With r2SCAN+D3(BJ), we obtain for monoclinic C22H14N2 (P21/c) (at 1.5 GPa) (remark: doubtful: two programs disagree under rVV10) a b-axis lattice constant of 5.066 Å. With rev-vdW-DF2, we obtain for monoclinic AsFCl2 (Cm) (remark: doubtful) a b-axis lattice constant of 10.62 Å. With rVV10, we obtain for MoO3 (Cmcm) (remark: doubtful) a b-axis lattice constant of 14.41 Å. Calculations on orthorhombic Sc3Mn2PtGe3 (Amm2) (no spin) with r²SCAN (remark: doubtful) yield a b-axis lattice constant of 11.71 Å. With HSE06, we obtain for monoclinic Sr2RuFeO6 (C2/m) (+1% uniaxial strain along [100]) a b-axis lattice constant of 5.519 Å, a c-axis lattice parameter of 5.571 Å, a density of 5.888 g/cc, an average nearest-neighbor distance of 2.070 Å, a min. O–1NN distance of 1.937 Å and a first-shell O bond distance (max.) of 2.011 Å. With HSE06+D3, we obtain for triclinic C4H5F3O3 (P-1) (remark: doubtful: two programs disagree under rVV10) a b-axis lattice constant of 5.961 Å and a c-axis lattice parameter of 9.476 Å. Experimentally, C4H5F3O3 (P-1) has a = 5.863, b = 5.987, c = 9.609 Å (single crystal, 100 K, single-crystal X-ray diffraction, on the paper's own axes). Calculations on triclinic C7H7ClO4 (P-1) with r2SCAN+D3(BJ) yield a b-axis lattice constant of 8.103 Å, a c-axis lattice parameter of 12.96 Å, a density of 1.671 g/cc, an average nearest-neighbor distance of 1.147 Å, a min. H–1NN distance of 0.973 Å and a first-shell H bond distance (max.) of 1.083 Å. As measured, it has a = 3.729, b = 8.243, c = 13.056 Å (single crystal, 120 K, single-crystal diffraction, on the paper's own axes). With r2SCAN+D3(BJ), we obtain for monoclinic C3H5N3O4 (Cc) (at 1.5 GPa) a b-axis lattice constant of 17.03 Å, a c-axis lattice parameter of 8.909 Å, a density of 1.912 g/cc, an average nearest-neighbor distance of 1.124 Å, a min. H–1NN distance of 1.021 Å and a first-shell H bond distance (max.) of 1.074 Å. Measurements on C3H5N3O4 (Cc) find a = 3.622, b = 17.385, c = 9.026 Å (single crystal, 173 K, single-crystal X-ray diffraction, on the paper's own axes). With r2SCAN+D3(BJ), we obtain for C3H6N10O3 (P1) (at 2 GPa) a b-axis lattice constant of 6.816 Å, a c-axis lattice parameter of 7.404 Å, a density of 2.042 g/cc, an average nearest-neighbor distance of 1.188 Å, a min. O–1NN distance of 0.996 Å and a relative change in volume ΔV/V0 of -7.725 %. In the lab, C3H6N10O3 (P1) shows a = 3.994, b = 6.999, c = 7.979 Å (single crystal, 296 K, single-crystal XRD, on the paper's own axes). Calculations on orthorhombic CdCoF5 (Immm) (no spin) with HSE06 yield a b-axis lattice constant of 6.401 Å, a c-axis lattice parameter of 7.949 Å, a density of 4.691 g/cc and an average nearest-neighbor distance of 1.876 Å. With r²SCAN, we obtain for orthorhombic Si2CSn (Pmm2) (at 1.5 GPa) a b-axis lattice constant of 4.541 Å, a density of 4.610 g/cc, an average nearest-neighbor distance of 2.197 Å and a first-shell C bond distance (max.) of 2.271 Å. With r²SCAN, we obtain for monoclinic PbGe7SeTe7 (Cm) (-3% uniaxial strain along [100]) (remark: doubtful: the cell's symmetry or starting geometry may have kept it from a lower structure) a b-axis lattice constant of 4.152 Å, a c-axis lattice parameter of 15.68 Å, a density of 6.047 g/cc, a min. Pb–1NN distance of 3.035 Å, a first-shell Pb bond distance (max.) of 3.440 Å and a mean lateral strain ε_lat of 2.287 %. Calculations on orthorhombic HNiTe2 (Pmn21) with r2SCAN+rVV10 (remark: doubtful: two programs disagree under rev-vdW-DF2) yield a b-axis lattice constant of 8.130 Å. With r2SCAN+D3(BJ), we obtain for monoclinic AgAuBr4 (C2/m) (remark: doubtful: two programs disagree under rev-vdW-DF2) a b-axis lattice constant of 6.910 Å. Calculations on triclinic C8H6N2O2Se4 (P-1) (+1.6% biaxial strain in the (100) plane) with r2SCAN+D3(BJ) yield a b-axis lattice constant of 6.091 Å, a c-axis lattice parameter of 10.81 Å, a density of 2.722 g/cc, an average nearest-neighbor distance of 1.320 Å, a min. N–1NN distance of 1.359 Å and a first-shell N bond distance (max.) of 1.456 Å. With r2SCAN+D3(BJ), we obtain for monoclinic C7H3F2N (P21/m) a b-axis lattice constant of 7.484 Å, a c-axis lattice parameter of 10.67 Å, a density of 1.575 g/cc, an average nearest-neighbor distance of 1.197 Å and a lattice angle β of the conventional cell of 93.01 °. With r2SCAN+D3(BJ), we obtain for C12H11Cl3CoN6 (P-1) a b-axis lattice constant of 9.670 Å, a c-axis lattice parameter of 12.37 Å, a density of 1.746 g/cc, an average nearest-neighbor distance of 1.250 Å, a min. Cl–1NN distance of 2.024 Å and a first-shell Cl bond distance (max.) of 2.547 Å. As measured, it has a = 6.717, b = 9.674, c = 12.513 Å (single crystal, 100 K, single-crystal X-ray diffraction, on the paper's own axes). With PBEsol, we obtain for a 2D form of copper dichloride (CuCl2) (remark: doubtful) a b-axis lattice constant of 6.885 Å. Calculations on monoclinic C8H8N4O2 (P21/c) with HSE06+D3 (remark: doubtful: two programs disagree under rVV10) yield a b-axis lattice constant of 3.953 Å. Calculations on SnSi3O8 (C2) (+1.5% biaxial strain in the (001) plane) with PBEsol (remark: doubtful) yield a b-axis lattice constant of 7.289 Å. With r2SCAN+D3(BJ), we obtain for monoclinic C3H6N6O5 (P21/c) (at 1.5 GPa) (remark: doubtful: two programs disagree under rVV10) a b-axis lattice constant of 7.458 Å. When C3H6N6O5 (P21/c) is measured, a = 10.165, b = 7.812, c = 9.959 Å (173 K, X-ray diffraction, on the paper's own axes). Calculations on orthorhombic C2H3N5O2 (P212121) with rVV10 yield a b-axis lattice constant of 9.297 Å, a c-axis lattice parameter of 14.12 Å, a density of 1.877 g/cc and an average nearest-neighbor distance of 1.189 Å. Experimentally, it has a = 3.607, b = 9.299, c = 14.057 Å (293 K, diffraction, on the paper's own axes). With rev-vdW-DF2, we obtain for CN2OSe2 (P212121) (remark: doubtful) a b-axis lattice constant of 9.121 Å and a c-axis lattice parameter of 10.87 Å. With r2SCAN+D3(BJ), we obtain for C24H18N6 (P-1) a b-axis lattice constant of 8.536 Å, a c-axis lattice parameter of 9.440 Å, a density of 1.394 g/cc, an average nearest-neighbor distance of 1.155 Å, a min. C–1NN distance of 1.082 Å and a first-shell C bond distance (max.) of 1.490 Å. Experiment gives it a = 6.899, b = 8.655, c = 9.67 Å (single crystal, 298 K, single-crystal X-ray diffraction, on the paper's own axes). Calculations on orthorhombic PdAu5Ni4 (Cmmm) with r²SCAN (remark: doubtful: two programs disagree under PBEsol) yield a b-axis lattice constant of 18.53 Å. Calculations on orthorhombic Na3LiSe4 (Amm2) with HSE06 (remark: doubtful: two programs disagree under PBEsol) yield a b-axis lattice constant of 9.861 Å and a c-axis lattice parameter of 9.190 Å. Calculations on HgGaCl4 (P-1) with HSE06+D3 (remark: doubtful: two programs disagree under rev-vdW-DF2) yield a b-axis lattice constant of 6.719 Å. Calculations on monoclinic silicon tetrahydride (SiH4) (C2/c) (at 6 GPa) with HSE06+D3 (remark: doubtful: two programs disagree under rev-vdW-DF2) yield a b-axis lattice constant of 3.754 Å, a c-axis lattice parameter of 6.993 Å and a relative change in volume ΔV/V0 of -38.32 %. Calculations on triclinic C18H16N4O2 (P-1) with r2SCAN+D3(BJ) (remark: doubtful) yield a b-axis lattice constant of 7.116 Å. Experimentally, it has a = 5.416, b = 7.29, c = 10.426 Å (single crystal, 293 K, single-crystal X-ray diffraction, on the paper's own axes). Calculations on KAlTe2 (C2/c) with r²SCAN (remark: doubtful) yield a b-axis lattice constant of 11.47 Å. With r²SCAN, we obtain for orthorhombic Au3Ag2Zn (Cmmm) (-1.5% uniaxial strain along [100]) (remark: doubtful) a b-axis lattice constant of 12.47 Å and a c-axis lattice parameter of 7.979 Å. With rVV10, we obtain for monoclinic SO4 (C2/c) (remark: doubtful) a b-axis lattice constant of 4.281 Å and a c-axis lattice parameter of 8.828 Å.